Calculated properties

We ran DFT-r2SCAN on Nb2ZrC3 (P-3m1) (in the TaNb2C3 lattice) and found that its density of states within about 0.2 eV of the Fermi energy is 0.283 states/eV per atom, its directionally averaged bare plasma frequency is 5.713 eV, its in-plane Drude plasma frequency is 5.834 eV, its Drude plasma frequency for light polarized along c is 5.462 eV, its direction-averaged ρλ is 11.26 10⁻¹⁶ Ω m² and its bulk resistivity × MFP, basal plane is 10.85 10⁻¹⁶ Ω m².
When RuV2W (Fm-3m) is calculated with DFT-PBE, the bulk modulus K is 249 GPa.
When In2GaN3 (P-3m1) (+3% biaxial strain in the (0001) plane) is calculated with GFN1-xTB (tight binding) (remark: without LO-TO splitting), the ω_max(Γ) is 345 1/cm.
When GeSiC2 (R3m) (+2% (0001) biaxial strain) is calculated with PBE0@PBE, the calculated electronic band gap is 1.91 eV.
When TaAl (P-3m1) is calculated with DFT-PBE, the volume is 17.4 Å3/atom.
When L12 scandium trialuminide (Pm-3m) is calculated with DFT-r2SCAN, the density of states within about 0.2 eV of the Fermi energy is 0.301 states/eV per atom, the average band velocity magnitude at EF is 7.840 10⁵ m/s, the directionally averaged bare plasma frequency is 5.924 eV and the direction-averaged ρλ is 13.22 10⁻¹⁶ Ω m².
We ran GLLB-SC on calcium cyanamide (R-3m) (+0.8% (0001) biaxial strain) and found that its electron band mass is 0.62 m0.
We ran DFT-PBEsol on hexagonal tantalum diboride (-3% (11-20) biaxial strain) and found that its frequency of the lowest Γ-point optical mode (negative values denote imaginary frequencies) is 399.2 1/cm and its electron mean free path (EMFP) at 300 K is 7.856 nm.
When InP (zincblende, F-43m) at ambient pressure is measured, the bulk modulus is 71.1 GPa (single crystal, 300 K, from measured elastic constants, ultrasonic wave velocities). When indium phosphide (at a pressure of 6 GPa) is calculated with DFT-PBEsol, the bulk modulus K is 94 GPa.
When SnCaN2 (R-3m) is calculated with DFT-PBEsol (remark: without LO-TO splitting), the ω_max(Γ) is 791 1/cm.
We ran DFT-PBEsol on chalcopyrite AlGaP2 and found that its hole effective mass (harmonic mean over directions) is 0.276 m0, its Hill shear modulus is 49.10 GPa, its Young's modulus (Voigt–Reuss–Hill average) is 123.7 GPa, its single-crystal elastic constant C11 is 130.9 GPa and its single-crystal elastic constant C12 is 63.35 GPa.
Experiment gives unstrained MgCO3 (magnesite, R-3c) a thermal conductivity of 5.83 W/(m K) (polycrystal, 298 K), a thermal conductivity of 5.82 W/(m K) (298 K, natural) and a thermal conductivity of 5.84 W/(m K) (293 K). When calcite-type magnesium carbonate (-1% (0001) biaxial strain) is calculated with PET-MAD-S 1.6+D3(BJ) (machine-learned potential), the direction-averaged lattice contribution to the thermal conductivity at 300 K is 19.45 W/m-K, the phonon thermal conductivity κph in the plane normal to c at 300 K is 19.18 W/m-K, the κph ∥ c at 300 K is 19.98 W/m-K and the orientation-averaged phonon thermal conductivity at 300 K for isotopically pure material is 19.88 W/m-K.
We ran DFT-PBEsol on ScYN2 (P4/nmm) and found that its single-crystal elastic constant C44 is 138.1 GPa, its isotropic Poisson ratio (VRH) is 0.197, its longitudinal sound velocity vl (polycrystalline) is 8.393 km s⁻¹, its vt (polycrystal) is 5.154 km s⁻¹ and its elastic Debye temperature θD is 723.1 K.
When AlIrAgTi (F-43m) is calculated with DFT-PBEsol, the calculated electronic band gap is 0.00 eV.
We ran DFT-PBE on AgFe3 (Pm-3m) (remark: doubtful: it includes the strain energy of another functional's geometry) and found that its ΔEf is 0.34 eV/atom.
Experimentally, CaTl (Pm-3m) has a volume of 28.47 Å³/atom (diffraction). We ran DFT-PBEsol on CsCl-type CaTl (Pm-3m) and found that its volume is 27.7 Å3/atom.